AM05 predicts that orthorhombic HfGaB₄ (Immm) has a density of states within about 0.2 eV of the Fermi level of 0.185 states/eV per atom. MS-PBEl predicts that NaCl-type neptunium monophosphide has a formation energy of -0.57 eV/atom. Experimentally, Cs3AuGe4 (Pmmn) has a volume of 35.69 Å³/atom (diffraction). MACE-MPA-0 (machine-learned potential) predicts that orthorhombic Cs₃AuGe₄ (Pmmn) has a volume of 37.9 Å³/atom. r2SCAN gives monoclinic ordered Hf₀.₅Zr₁.₅NiGeSi (Cm) a density of states within about 0.2 eV of the Fermi level of 0.544 states/eV per atom. r2SCAN-L predicts that rhombohedral ordered In₀.₅Ga₀.₅As (R3̄m) (biaxial ε∥ = -0.75%, (112̄0) plane) has a density of states within about 0.2 eV of the Fermi level of 0.553 states/eV per atom and a mean Fermi velocity of 7.252 10⁵ m/s. HSE06 gives CsErCdTe3 (Cmcm) (remark: doubtful) a calculated band gap of 2.05 eV. HSE06 gives orthorhombic ordered Hg₀.₄Cd₀.₆S₀.₆Se₀.₄ (Imm2) a calculated band gap of 1.08 eV. When ZrNCl (R-3m) is measured, the volume is 17.29 Å³/atom (diffraction). PBEsol gives tetragonal ZrNCl (zirconium nitride chloride) (P4/nmm) a volume of 16.9 Å³/atom.